DFT results

Within r²SCAN0, Cs(PF<sub>6</sub>)Ne<sub>2</sub> (Fm-3m) is found to have a calculated minimum vertical gap between the valence and conduction bands of 10.98 eV, a theoretical density of 2.74 g/cm³ and a formation energy ΔE<sub>cp</sub> relative to the most competing phases of 23 meV atom⁻¹.
Within r²SCAN0, phenakite (beryllium silicate) is found to have a calculated minimum vertical gap between the valence and conduction bands of 9.22 eV and a theoretical density of 3.02 g/cm³. Experimentally, it has a band gap of 8.5 eV (single crystal, 300 K, estimate from VUV reflection and luminescence excitation spectra) and a density of 3 g/cm³ (phenazite, 298 K).
Within GGA-PBEsol, Ir<sub>2</sub>Si (Pnma) (compare: mixture) is found to have a V<sub>PBEsol</sub> of 13.34 Å³ per atom and a formation energy calculated with the PBEsol functional of -0.509 eV per atom.
NaAlTe<sub>2</sub> (I-42d) was studied in HSEsol, where its calculated bandgap equals 3.1 eV.